Simulation summary

## Cu2O (space group No. 224), +1.5% uniaxial strain along [001]
MACE-MPA-0+D3(BJ) (machine-learned potential) results
V/N: 12.8 A^3/atom
observed: unstrained Cu2O (Pn-3m): volume = 12.97 Å³/atom (diffraction)

## LaYAl2O6 (space group No. 155)
DFT-PBE results
V/N: 10.8 A^3/atom